First-principles data

1. TiVP2 (Imm2, orthorhombic), (010)-plane biaxial strain: +2.4%, cell clamped out of plane: LDA (remark: doubtful: the smearing may have much effect on the result) net magnetic moment 0.00 μB/atom
2. Sn2S3Se (P3m1, trigonal), biaxially strained by +0.5% in the (0001) plane: optB88-vdW energy relative to the unstrained cell 0.479 meV/atom, mean in-plane stress, positive in tension 0.619 GPa
3. La2Ag2Ge3O10 (I4/mmm, tetragonal): MACE-MPA-0+D3(BJ) (machine-learned potential) volume 12.2 Å³/atom
4. Li4BaN2 (I41/amd, tetragonal), biaxially strained by +1% in the (110) plane: PBE+D3(BJ) energy relative to the unstrained cell 0.865 meV/atom, mean in-plane stress, positive in tension 0.880 GPa
5. HfMo2N3 (C2/m): optB86b-vdW density of states within about 0.4 eV of the Fermi level 0.363 states/eV per atom
6. NiAg (R-3m): PET-OMat-S (machine-learned potential) shear modulus (Hill average) 50.32 GPa, Young's modulus (Hill average) 134.1 GPa, elastic constant C11 220.7 GPa, elastic constant C12 99.54 GPa, elastic constant C13 83.98 GPa, elastic constant C33 226.7 GPa
7. rhombohedral BaTiO3: SevenNet-l3i5+D3(BJ) (machine-learned potential) volume 13.1 Å³/atom; vs experiment: volume 12.84 Å³/atom (diffraction)
8. ZnSnS2, freestanding sheet: HSE06 calculated band gap 2.39 eV